Calculated properties

## α-TeO2 in P41212, (101) surface, 4.1 Å film
TM results
VBM depth below vacuum: 5.83 eV

## Li<sub>6</sub>Ac<sub>2</sub>AsP<sub>3</sub> in Cm, No. 8
DFT-r2SCAN results
remark: doubtful
average electron effective mass: 0.35 m0

## Ag4Al in C2/m, Zn substituting for Ag, 1 in 24
DFT-r2SCAN results
density of states within about 0.4 eV of the Fermi energy: 0.263 states/eV per atom

## Fe<sub>5</sub>Co<sub>6</sub>Ga in Immm, No. 71, (001) facet, 6.0 Å film
SevenNet-l3i5 (machine-learned potential) results
surface energy σ: 2.82 J m-2

## Ca<sub>4</sub>Zn<sub>3</sub>In in I4/mmm, No. 139, neutral Ca antisite on the In site, 32-atom cell, from the pure elements
MACE-MPA-0 (machine-learned potential) results
formation energy E<sub>f</sub>: 1.57 eV

## IrPt<sub>2</sub>Ni<sub>9</sub> in P4/mmm, No. 123, Au atom occupying an Ir lattice site, 1 in 4
GAM results
density of states within about 0.4 eV of the Fermi energy: 1.355 states/eV per atom
spin polarization near E<sub>F</sub>: -67.13 %
maximum spin magnetic moment on a single atom: 1.060 μB

## Sc<sub>4</sub>SnC<sub>2</sub>Se in P-6m2, No. 187, neutral C vacancy, 32-atom cell
OFR2 results
density of states within about 0.4 eV of the Fermi energy: 0.354 states/eV per atom

## FePt<sub>2</sub>Ni<sub>8</sub> in C2/m, No. 12
DFT-r2SCAN results
magnetic moment per atom: 0.87 μB/atom

## ZrAuGe<sub>2</sub> in C2/m, No. 12, Hg atom occupying an Au lattice site, 1 in 8
DFT-r2SCAN results
unit-cell parameter a: 5.525 angstrom
b lattice parameter: 5.526 angstrom
unit cell dimension c: 9.952 angstrom
avg. dopant–NN distance (8 neighbors): 2.813 angstrom
relative variation of the volume per atom: 0.714 %

## Hf4SSe5Te2 in P3m1, neutral Hf vacancy (site 2 of 4), 36-atom cell
DFT (LDA) results
density of states within about 0.4 eV of the Fermi energy: 0.172 states/eV per atom

## Ti<sub>2</sub>Rh in I4/mmm, No. 139, Ca atom occupying a Rh lattice site, 20% Ca
DFT-PBEsol results
density of states within about 0.4 eV of the Fermi energy: 0.927 states/eV per atom

## GaS in R-3m, No. 166
PBE0 results
calculated largest gap near E<sub>F</sub>: 3.116 eV
calculated energy gap between occupied and unoccupied states: 3.116 eV
expt.: GaS (3-layer polytype, R-3m): band gap 2.55 eV (film, room-temperature photoluminescence)